Calculated properties

formula  space group  system  observed  method  remark  result
Th2N2Se  No. 139  As substitutional on Se (AsSe), 1-in-5 replacement  -  DFT (PBEsol)  -  substitution energy 2.40 eV
SrPd2As2  P4/nmm  (100) surface, 9.0 Å film  -  WC  -  work function 3.80 eV
In2SeS  No. 31  neutral antisite Se on the In sublattice (SeIn) (next to 1 In and 3 S), 32-atom supercell, referenced to the pure elements  -  PET-OMat-S (machine-learned potential)  doubtful: it relaxed to a cell whose proportions differ from the given one's by over 8%  formation energy 2.26 eV
AlGa3Te2Se2  Cm  -  -  PBE+D3(BJ)  -  volume 27.2 Å³/atom
indium gallium nitride InGa3N4  No. 8  (010) surface, 6.5 Å thick layer  In0.25Ga0.75N (alloy, wurtzite, P63mc): band gap = 2.71 eV (film, spectroscopic ellipsometry)  DFT (PBEsol)  -  computed band gap 1.25 eV
wurtzite SiGe  -  -  -  HSE06@PBE  -  computed smallest direct gap 1.069 eV
Hf5NbN6  C2/m  -  -  DFT (PBE)  -  density of states within about 0.4 eV of the Fermi level 0.309 states/eV per atom
SbVO4  P4/nbm  -  -  PET-OMAD-S (machine-learned potential)  -  highest zone-centre vibration of the computed cell 751.5 cm⁻¹
Ti2HfCN2(010)  No. 44  4.3 Å thick layer  -  DFT (PBEsol)  -  surface energy 1.78 J/m2
RuCoCuAl3  Amm2  -  -  DFT (PBEsol)  -  net magnetic moment 0.07 μB/atom
yttrium scandium tantalum oxide YScTa2O8  No. 3  neutral O-site vacancy (VO) (next to 2 Ta and 1 Y), 24-atom supercell, referenced to the pure elements  -  MACE-MPA-0 (machine-learned potential)  -  formation energy 6.28 eV
NiH  Fm-3m  -  -  DFT (PBE)  -  volume 6.4 Å³/atom
PdTe2  Pa-3  -  PdTe2 (P-3m1): formation enthalpy = -75.75 kJ/mol, or -0.2617 eV/atom (298.15 K, solution calorimetry)  DFT-LDA  -  formation energy -0.34 eV/atom
CsCaI2Br  No. 47  neutral antisite Br on the I sublattice (BrI), 30-atom supercell  -  DFT (PBEsol)  -  largest shift of a host atom 0.113 Å
3R-CuRhO2  -  -  volume = 11.71 Å³/atom (diffraction)  PW91  -  volume 12.1 Å³/atom
palladium  -  -  -  r2SCAN+SOC  -  density of states within about 0.2 eV of the Fermi level 2.002 states/eV per atom; mean Fermi velocity 2.880 10⁵ m/s